DFT results

Task: estimate the DFT (PBE) result for TiVO4 (Pmn2_1, #31).
Answer: density 3.924 g/cm³, mean distance to the nearest neighbour 1.875 Å, lattice constant a 3.843 Å, lattice constant b 3.708 Å and lattice constant c 9.670 Å

Q: What does PET-OMAD-S (machine-learned potential) give for ZrTaC2 (P4/mmm) (+6.75% shear strain between [001] and [110]) (remark: without LO-TO splitting)?
A: The highest zone-center phonon frequency is 650 cm-1.

Q: What does DFT (r2SCAN) give for wurtzite AlSb (optimized starting from the Cmc2_1 phase)?
A: The formation energy is -0.25 eV/atom.
When AlSb (F-43m) is measured, the formation enthalpy is -12.034 kcal/mol (298 K).

Q: What does hybrid DFT (HSE06) give for NaLiCrO4 (Cmcm, #63) (+4.5% [001]/[100] shear strain)?
A: The calculated smallest direct gap is 4.028 eV.

Task: estimate the DFT (PBE) result for Mn4Co8Ga3Si (R-3m, #166).
Answer: largest spin moment on one atom 2.780 μB

Q: What does DFT (LDA) give for LaTaO4 (Cmc21) (+0.5% biaxial strain in the (001) plane)?
A: The lattice constant a is 3.942 Å, the lattice constant b is 14.54 Å, the lattice constant c is 5.527 Å, the density is 8.045 g/cm³, the mean distance to the nearest neighbour is 2.009 Å and the shortest distance from La to its first shell of neighbours is 2.346 Å.
In experiments on LaTaO4 (Cmc21), a = 3.935, b = 14.757, c = 5.633 Å (diffraction, on the paper's own axes).

Task: estimate the DFT (PBE) result for W3SnSSe7 (P3m1, #156) ((0001) plane strained biaxially by -2.4%).
Answer: density of states within about 0.4 eV of the Fermi level 0.243 states/eV per atom

Task: estimate the DFT (PBE) result for BiAlO3 (R3m, #160).
Answer: lattice constant a 5.421 Å, lattice constant c 6.803 Å, density 8.172 g/cm³ and mean distance to the nearest neighbour 1.958 Å
In experiments on BiAlO3 (perovskite, R3c), the density is 8.201 g/cm³ (from unit-cell volume).